compound & space group & case & lab value & functional & remark & formation energy [eV/atom] \\
\hline
Fe5PtNi4 & Pmmm & - & - & PBE & - & -0.09 \\
Ni3Sn & P6_3/mmc & - & formation enthalpy = -99.6 kJ/mol (LT, 298 K, nominal composition Ni0.74Sn0.26, tin solution calorimetry) & LDA & doubtful: it includes the strain energy of another functional's geometry & -0.16 \\
BaSrTi2O6 & P4mm & - & - & PBEsol & doubtful: it includes the strain energy of another functional's geometry & -3.20 \\
ZrBr4 & P2/c & - & ZrBr4 (cubic, Pa-3): formation enthalpy = -759 kJ/mol & LDA & doubtful: it includes the strain energy of another functional's geometry & -1.71 \\
WMoTe4 & Pmn2_1 & freestanding sheet, 1 ML & - & LDA & doubtful: it includes the strain energy of another functional's geometry & -0.05 \\
Fe2Ni & Cmme & - & - & PET-OMat-S (machine-learned potential) & - & 0.01 \\
PdNi & P-3m1 & - & - & MACE-MPA-0 (machine-learned potential) & - & 0.08 \\
NaLiN2O6 & R-3 & - & - & rSCAN & doubtful: it includes the strain energy of another functional's geometry & -1.01 \\
marcasite FeTe2 & - & - & formation enthalpy = -17.3 kcal/mol (ε, 298 K) & PBEsol & - & -0.26 \\
MgCd3Zn2O6 & P3m1 & - & - & r²SCAN+D4 & doubtful: it includes the strain energy of another functional's geometry & -1.61 \\
Mg2ZnCdW4O16 & C2 & - & - & RPBE & doubtful: it includes the strain energy of another functional's geometry & -1.97 \\
orthorhombic Ag2SO4 & Fddd & - & formation enthalpy = -716 kJ/mol, or -1.06 eV/atom (298.15 K, evaluated thermochemical table) & PBEsol & - & -0.91 \\